Formula  Symmetry  Method  Result  experimental value
Ca1 O6 Si1 Te1  P$\bar{6}$c2, No. 188  HSE06 hybrid DFT  calculated minimum direct band gap 5.64 eV  -
LiV3O8  P21/m  r2SCAN meta-GGA  calculated minimum direct band gap 2.24 eV  -
LaScSe3  Pnma  HSE06 hybrid DFT  calculated minimum direct band gap 2.25 eV; calculated SOC-corrected band gap 2.13 eV; D$_{calc}$ 5.41 g/cm^3; energy relative to competing phases -5 meV atom⁻¹  -
Nb1 O6 Re1  P$\bar{1}$, No. 2  HSE06 hybrid DFT  calculated minimum direct band gap 1.94 eV; calculated SOC-corrected band gap 1.94 eV  -
H5 N8 O2 Re3 W2  Cm, No. 8  HSE06 hybrid DFT  calculated minimum direct band gap 2.64 eV  -
CuNb2O6  C2/c  HSE06 hybrid DFT  calculated minimum direct band gap 3.79 eV; D$_{calc}$ 5.13 g/cm^3; energy relative to competing phases 26 meV atom⁻¹  CuNb2O6 (phase not stated): density = 5.6 g/cm³
Ag24OS7Br8  P-1  r2SCANh  calculated minimum direct band gap 1.29 eV; calculated SOC-corrected band gap 1.21 eV; D$_{calc}$ 6.60 g/cm^3; energy relative to competing phases 55 meV atom⁻¹  -
Bi1 Cu1 O8 W2  P2/c, No. 13  HSEsol  calculated minimum direct band gap 2.25 eV; calculated SOC-corrected band gap 1.80 eV; D$_{calc}$ 8.49 g/cm^3; energy relative to competing phases 30 meV atom⁻¹  Bi1 Cu1 O8 W2 (P1): band gap = 1.97 eV (powder, band-edge photoluminescence); Bi1 Cu1 O8 W2 (triclinic, P-1): smallest direct gap = 1.95 eV (powder, UV-vis absorption)
Cd1 Li2 S2 Si1 Te2  C2, No. 5  HSE06 hybrid DFT  calculated minimum direct band gap 2.71 eV; calculated SOC-corrected band gap 2.56 eV  -
Ba1 La1 O4 Sc1  Pnma, No. 62  HSE06 hybrid DFT  calculated minimum direct band gap 4.78 eV; calculated SOC-corrected band gap 4.76 eV; D$_{calc}$ 5.95 g/cm^3; energy relative to competing phases 27 meV atom⁻¹  -
Ca1 Li6 Te4  P4$_2$/nmc, No. 137  HSE06 hybrid DFT  calculated minimum direct band gap 3.38 eV  -
columbite-type tin dioxide  -  HSE06 hybrid DFT  calculated minimum direct band gap 3.22 eV; D$_{calc}$ 7.07 g/cm^3; energy relative to competing phases 19 meV atom⁻¹  SnO2 (P42/mnm): density = 6.95 g/cm³ (298 K); SnO2 (Pbcn): band gap = 3.74 eV (film, optical transmission)
perovskite yttrium scandate  -  HSE06 hybrid DFT  calculated minimum direct band gap 6.37 eV; calculated SOC-corrected band gap 6.37 eV; D$_{calc}$ 4.95 g/cm^3; energy relative to competing phases 30 meV atom⁻¹  density = 4.931 g/cm³ (perovskite, from unit-cell volume); YScO3 (amorphous): band gap = 6.0 eV (film)
Cu3 Ga3 Ir7 Li3 Sb4 Ti7  R3, No. 146  HSE06 hybrid DFT  calculated minimum direct band gap 1.37 eV  -
Bi2 Ge3 O9  P6$_3$/m, No. 176  r2SCANh  calculated minimum direct band gap 4.56 eV; D$_{calc}$ 6.19 g/cm^3; energy relative to competing phases 20 meV atom⁻¹  -
SrCu2SiSe4  P21212  r2SCANh  calculated minimum direct band gap 1.96 eV; D$_{calc}$ 4.95 g/cm^3  -
Ra1 S4 W1  I4$_1$/acd, No. 142  HSE06 hybrid DFT  calculated minimum direct band gap 2.88 eV  -
B8 La2 O15  P2/c, No. 13  HSE06 hybrid DFT  calculated minimum direct band gap 7.12 eV  -
edgarbaileyite (Hg$_6$Si$_2$O$_7$)  -  HSE06 hybrid DFT  calculated minimum direct band gap 2.76 eV; calculated SOC-corrected band gap 2.38 eV  -
Ba2SnTe4  P21/m  r2SCAN+rVV10  calculated minimum direct band gap 0.96 eV  -
O9 Rb9 Ti2  P$\bar{1}$, No. 2  r2SCAN meta-GGA  calculated minimum direct band gap 1.60 eV  -
lead-tin yellow type I (Pb$_2$SnO$_4$)  Pbam, No. 55  HSE06+D3  calculated minimum direct band gap 3.17 eV; calculated SOC-corrected band gap 3.06 eV; D$_{calc}$ 8.40 g/cm^3; energy relative to competing phases -19 meV atom⁻¹  -
Au2 Mo1 O4  P4$_2$/mcm, No. 132  HSE06 hybrid DFT  calculated minimum direct band gap 0.82 eV; calculated SOC-corrected band gap 0.73 eV  -
ordered Hf$_{0.75}$Ti$_{0.25}$O$_2$  P$\bar{1}$, No. 2  HSE06 hybrid DFT  calculated minimum direct band gap 4.66 eV; calculated SOC-corrected band gap 4.59 eV  -
CdCm$_2$Se$_4$  Fd$\bar{3}$m, No. 227  HSE06 hybrid DFT  calculated minimum direct band gap 1.26 eV; calculated SOC-corrected band gap 1.04 eV  -
Pt1 Rb2 Se4 Sn1  I4/mcm, No. 140  HSE06 hybrid DFT  calculated minimum direct band gap 2.49 eV; calculated SOC-corrected band gap 2.42 eV  -
ordered CdSe$_{0.75}$S$_{0.25}$  P$\bar{4}$3m, No. 215  HSE06 hybrid DFT  calculated minimum direct band gap 1.60 eV; calculated SOC-corrected band gap 1.49 eV  -
Ca1 Cu1 Lu1 S3  Pnma, No. 62  HSE06 hybrid DFT  calculated minimum direct band gap 2.27 eV  -
lutetium hafnate (Lu$_2$Hf$_2$O$_7$)  C2/m, No. 12  HSE06 hybrid DFT  calculated minimum direct band gap 5.97 eV; calculated SOC-corrected band gap 5.75 eV  -
Al1 B3 O9 Sr3  R$\bar{3}$, No. 148  r2SCAN meta-GGA  calculated minimum direct band gap 5.94 eV  -
Y2O2Te  I4/mmm  r2SCAN meta-GGA  calculated minimum direct band gap 2.77 eV  -
Be1 Ga2 O4  Pnma, No. 62  HSE06 hybrid DFT  calculated minimum direct band gap 5.46 eV  -